| Compound | Space group | System | Theory | Remark | Calculated E_gap [eV] | experiment |
|---|---|---|---|---|---|---|
| Sc3BSn | Pm-3m | -2% strain applied along the [111] axis | HSE06 | - | 0.00 | - |
| phenacite-type Ge3N4 | - | +3.6% strain applied along the [1-100] axis | HSE06@PBE | - | 3.35 | - |
| Al3InAs4 | Amm2 | in the unit cell of GaAl3As4 | LDA | - | 1.07 | - |
| Bi2FeAlO6 | R3 | - | GGA-PBEsol | not the ground state | 0.77 | - |
| FeMnB2 | Amm2 | - | PW91 | - | 0.00 | - |
| ZnSiO3 | C2/m | under uniaxial strain of +3% in the [010] direction, other dimensions fixed | HSE06@PBE | - | 4.32 | - |
| Sn2Ge2P2IBr | - | sheet, -1.5% biaxial strain in its plane | GGA-PBE | - | 0.80 | - |
| Ti2HfPb3O9 | P4/mmm | - | GGA-PBE | - | 1.52 | - |
| Ni3CoSi8 | C2/m | +1.5% strain applied along the [010] axis | GGA-PBEsol | - | 0.00 | - |
| MoHf3N2 | Imm2 | - | LDA | - | 0.00 | - |
| SnGeSi2O8 | Immm | - | GW (G0W0@PBE) | - | 4.73 | - |
| MoWS2Se2 | Cm | - | PBE0@PBE | - | 2.05 | MoWS2Se2 (alloy, P63/mmc): optical gap 1.74 eV (nanostructure, UV-Vis absorbance) |
| H2CdO2 | Cm | -1% strain applied along the [100] axis | GGA-PBE | - | 1.69 | H2CdO2 (P-3m1): band gap 4.45 eV (nanostructure, 40 nm, optical absorption) |
| Cu3CsO2 | P-3m1 | - | GGA-PBE | - | 1.41 | - |
| cubic SnSrO3 | - | pressurized to 7.5 GPa | GGA-PBE | doubtful | 1.56 | SnSrO3 (Pnma) at ambient pressure: band gap 3.93 eV |
| ReSSe | P-6m2 | - | HSE06 | - | 0.00 | ReSSe (alloy, P-1): optical gap 1.39 eV (exciton peak in optical absorption) |
| SnTiSe4 | P3m1 | P3m1 chemical order, 0% hetero-pairs | GGA-PBEsol | doubtful: the gap is so narrow that the bands may be crossed or inverted | 0.03 | - |
| InAsO4 | P3_121 | - | r²SCAN | - | 2.99 | - |
| AlGaB2N4 | Cm | +1.5% strain applied along the [001] axis | GGA-PBEsol | - | 3.73 | - |
| Na2In2S3 | C2/m | -0.8% biaxial strain in the (010) plane | RPBE | - | 1.54 | - |
| wurtzite-derived ZnSiN2 | - | pressurized to 5 GPa | PBE0@PBE | - | 5.83 | - |
| SnTiSrBaO6 | Pmmm | under biaxial strain of +2.4% in the (100) plane | GGA-PBE | - | 2.41 | - |
| GeO2 | Pa-3 | - | GGA-PBEsol | - | 1.14 | GeO2 (rutile, P42/mnm): band gap 4.68 eV (10 K, optical absorption) |
| Ge3C | P-4m2 | +1% strain applied along the [100] axis | GGA-PBE | - | 0.00 | - |